First-principles data

## Cu2O (Cmce)
r2SCAN+U results
volume: 12.5 Å³ per atom
experiment: Cu2O (Pn-3m): volume 12.97 Å³/atom (diffraction)

## Ga$_2$HgTe$_2$ (P-6m2, no. 187)
DFT-HSE06 results
theoretical least direct gap: 1.50 eV

## AcP (Fm-3m), temperature: 900, bands: hse06, carriers: electrons, doping: 19
strained cells' stresses (r2SCAN) results
longitudinal modulus, as AMSET was given it: 129 GPa

## Re2RhB (Cmcm)
DFT-r2SCAN results
energy of formation: -0.17 eV per atom